Calculated properties

According to PBEsol, Pb2HfTiO6 [#160] has a lattice constant a of 5.680 Å and a lattice constant c of 14.07 Å.
According to WC, a neutral Al vacancy defect (site 1 of 3) in GaAl2Sb3 [#8] (36-atom supercell, referenced to the pure elements) (remark: doubtful: it includes the strain energy of another functional's geometry) has a formation energy of 2.19 eV.
At the SevenNet-l3i5 (machine-learned potential) level, SrPbS2O6 [Pm] shows a formation energy of -1.74 eV per atom.
At the rev-vdW-DF2+U level, TiIrO4 [#65] shows a density of states within about 0.2 eV of the Fermi level of 0.382 states/eV per atom.
According to PBEsol, the (001) surface plane of rutile TiO2 (film thickness 4.4 Å) has an ionization energy of 5.39 eV. When it is measured, the ionisation energy is 7.57 eV (single crystal, (001) face, UPS work function plus XPS valence-band edge).
According to PBEsol, Ni-site Pd in IrCo2NiAl4 [#123] (substitution level 1/4) has a lattice constant a of 2.909 Å, a lattice constant c of 11.45 Å, a mean distance from the doped site to its 14 nearest neighbours of 2.690 Å and a change in volume per atom of 1.279 %.
According to r2SCAN, a neutral Pt vacancy defect in Sn2PtS3Se3 [#8] (36-atom supercell, referenced to the pure elements) (remark: doubtful: it includes the strain energy of another functional's geometry) has a formation energy of 5.31 eV.
At the PBE level, thortveitite-type Mg2As2O7 [C2/m] shows a calculated widest gap near the Fermi level of 3.220 eV and a calculated gap between filled and empty levels of 3.220 eV.
At the PBEsol level, the (101) surface plane of Ni2TlSe2 [#139] (film thickness 11.0 Å) shows a mean distance to the nearest neighbour of 2.418 Å, a distance between the film's outermost nuclei of 10.35 Å and a shortest distance between two atoms of 2.213 Å.
At the r2SCAN level, the (010) surface plane of PtAuSn8 [#21] (film thickness 17.6 Å) shows a surface energy of 0.43 J/m².
According to PBE+D3(BJ), N-site C (site 3 of 3) in Al4N3P [#156] (dopant: C, 8.33%) has a density of states within about 0.4 eV of the Fermi level of 0.051 states/eV per atom.
At the PBEsol level, Ni-site Li (next to 9 Ni and 3 Pt) in FePtNi4 [#156] (dopant: Li, 6.25%) shows a lattice constant a of 2.567 Å, a lattice constant c of 12.19 Å, a mean distance from the doped site to its 12 nearest neighbours of 2.556 Å and a change in volume per atom of 0.089 %.
At the LDA level, neutral H in an interstitial position in ordered Hf0.25Ti0.75O2 [#6] (24-atom supercell, referenced to the pure elements) shows a formation energy of 0.60 eV.
At the BLYP level, the (010) surface plane of SnGeSTe [#8] (film thickness 6.3 Å) shows an ionization energy of 4.44 eV.
At the RPBE level, the (100) surface of HfTiO4 [C2/m] (10.1 Å film) shows an ionization energy of 5.59 eV.
According to PBEsol+D3(BJ), the (110) surface of AlN [F-43m] (7.7 Å film) has an ionization energy of 5.53 eV. Measurements on AlN (P63mc) find an ionisation energy of 9.5 eV (air-exposed epitaxial film, unchanged after sputter and anneal, synchrotron ARUPS).